First-principles data

GGA-PBEsol gives PbHf₃Se₈ (space group No. 65) (+0.75% uniaxial strain along [010]) a cell volume per atom of 26.9 Å³ per atom.
GGA-PBEsol gives Nb₂Zr₃Al (space group No. 155) a cell volume per atom of 19.5 Å³ per atom.
Tersoff (force field) predicts that Ge₂Si₃ (space group No. 8) has a cell volume per atom of 21.0 Å³ per atom.
MACE-MPA-0 (machine-learned potential) predicts that Cu₈ZnCdO₁₀ (space group No. 166) has a cell volume per atom of 10.0 Å³ per atom.
PET-OMAD-S (machine-learned potential) gives ScGa₄AlN₆ (space group No. 156) a cell volume per atom of 11.7 Å³ per atom.
Experiment gives unstrained SiO2 (P6222) a volume of 13.23 Å³/atom (diffraction). GGA-PBEsol predicts that beta-quartz SiO₂ (+0.75% uniaxial strain along [1-100]) has a cell volume per atom of 13.9 Å³ per atom.
r²SCAN predicts that rock-salt CsBr (space group Fm-3m) (-1.5% biaxial strain in the (001) plane) has a cell volume per atom of 47.8 Å³ per atom.
LDA predicts that Ba2LaFe3O9 (space group P-3m1) (-1% uniaxial strain along [11-20]) has a cell volume per atom of 11.2 Å³ per atom.
As measured, MnS (F-43m) at ambient pressure has a volume of 21.95 Å³/atom (diffraction). GGA-PBEsol gives MnS (space group Fm-3m) (at 2 GPa) a cell volume per atom of 14.7 Å³ per atom.
GGA-PBEsol predicts that LiHg3Ga3Bi (space group P4mm) has a cell volume per atom of 21.4 Å³ per atom.
LDA predicts that SiGe (space group No. 166) has a cell volume per atom of 20.9 Å³ per atom.
GGA-PBEsol predicts that PbSiGe₂ (space group No. 115) (-0.5% uniaxial strain along [110]) has a cell volume per atom of 25.8 Å³ per atom.
rev-vdW-DF2 predicts that HfSnS₄ (space group No. 164) (+1.6% uniaxial strain along [11-20]) has a cell volume per atom of 22.7 Å³ per atom.
GGA-PBEsol gives MgZn3S4 (space group Pm) (-2.4% uniaxial strain along [010]) a cell volume per atom of 19.8 Å³ per atom.
PET-OMat-S (machine-learned potential) predicts that Sr₂LaNbO₆ (space group No. 25) has a cell volume per atom of 18.1 Å³ per atom.
Experimentally, unstrained Ag (P63/mmc) has a volume of 17.81 Å³/atom (diffraction). GFN1-xTB (tight binding) gives hcp Ag (space group P63/mmc) (-2.4% biaxial strain in the (0001) plane) a cell volume per atom of 18.6 Å³ per atom.